DFT results

compound	symmetry	measured	method	volume [Å³/atom]
SiGe3S8	P1	-	r2SCAN+D3(BJ)	23.9
NbTa4Ge	Amm2, #38	-	PBEsol	17.1
Pt5W	Cmmm, #65	-	EAM (force field)	15.5
HHgOF	Pmn2_1, #31	HHgOF (P212121): volume 12.59 Å³/atom (diffraction)	r²SCAN	12.5
TiScAs2	C2/m, #12	-	PBEsol	18.4
Sc6As2PSb2Bi	C2/m, #12	-	r²SCAN	22.8
ReMoTaS6	Cm, #8	-	BEEF-vdW	19.8
Y2AlN3	C2/m	-	r²SCAN	12.8